Calculated properties

Within HISS+SOC, a (110) slab of Pb<sub>2</sub>SSe [I4<sub>1</sub>/amd] (6.4 Å thick layer) is found to have a computed band gap of 0.0 eV. In the lab, bulk PbS0.5Se0.5 (alloy, Fm-3m) shows a band gap of 0.33 eV (300 K).
Within HSE06, a neutral Sn-on-Pb antisite (site 1 of 2) in Pb3CdSn2S6 [P-1] (36-atom cell) is found to have a computed widest gap near the Fermi level of 0.702 eV and a computed gap between filled and empty levels of 0.702 eV.
Within HSE06, a neutral scandium vacancy (V<sub>Sc</sub>) (site 1 of 2) in Sc<sub>2</sub>Te<sub>3</sub> [P-1] (30-atom simulation cell) is found to have a computed widest gap near the Fermi level of 0.955 eV and a computed gap between filled and empty levels of 0.000 eV.
A neutral Fe-on-Ru antisite in VRuFePt [Pmmm] (32-atom cell, from the pure elements) was studied in r2SCAN (remark: doubtful), where its formation energy equals 0.0 eV.
Aluminum substituting for cadmium (Al<sub>Cd</sub>) in CdMg<sub>2</sub>Se<sub>4</sub>Zn [P3m1] (1 of 4 replaced) was studied in r2SCAN, where its substitution energy equals 0.8 eV.
Within TM, BiC<sub>4</sub>Ga<sub>4</sub>Ta<sub>7</sub> [Cm] (close dopant pair) is found to have a density of states within about 0.4 eV of the Fermi level of 0.349 states/eV per atom.
VCoNi2Si5 [Imm2] was studied in LDA, where its density of states within about 0.2 eV of the Fermi level equals 0.376 states/eV per atom.
Within N12, a neutral Cl interstitial in RbScIn2Cl6 [R3] (30-atom cell, from the pure elements) (remark: doubtful: it includes the strain energy of another functional's geometry) is found to have a formation energy of 0.0 eV.
GaIn<sub>2</sub>Mg<sub>5</sub> [I4/mmm] was studied in PET-OMAD-S (machine-learned potential) (remark: without LO-TO splitting), where its highest zone-center phonon frequency equals 248 cm⁻¹.
A (110) slab of RuZr<sub>5</sub> [P4/mmm] (9.2 Å thick layer) was studied in r2SCAN, where its density of states within about 0.2 eV of the Fermi level equals 1.118 states/eV per atom.
Ba<sub>4</sub>LaMg<sub>5</sub> [P4/mmm] was studied in SevenNet-0 (machine-learned potential), where its lowest optical phonon at the zone centre (negative if imaginary) equals 28.32 cm⁻¹.
Ba4Co3NiGa8 [Cm] was studied in PBEsol, where its volume equals 21 Å³ per atom.
A (110) film of SrCaSn (about 11 Å thick, with Mg for the outermost Ca) was studied in LDA, where its computed smallest direct gap equals 0.472 eV.
Within HSE06, a neutral native oxygen interstitial (O<sub>i</sub>) in AtCoO<sub>6</sub>Sr [P312] (27-atom simulation cell) (remark: doubtful) is found to have a computed widest gap near the Fermi level of 1.755 eV.
Te substituting for P (4-fold site) in RbZn4P3 [R-3m] (1 in 12) was studied in r2SCAN, where its substitution energy equals 0.3 eV.
Within r2SCAN, a (11-20) slab of CoCu<sub>4</sub>Ni<sub>3</sub> [R3m] (6.2 Å thick layer) is found to have a density of states within about 0.2 eV of the Fermi level of 0.701 states/eV per atom, a spin polarisation near the Fermi level of -56.65 % and a largest spin moment on one atom of 2.114 μB.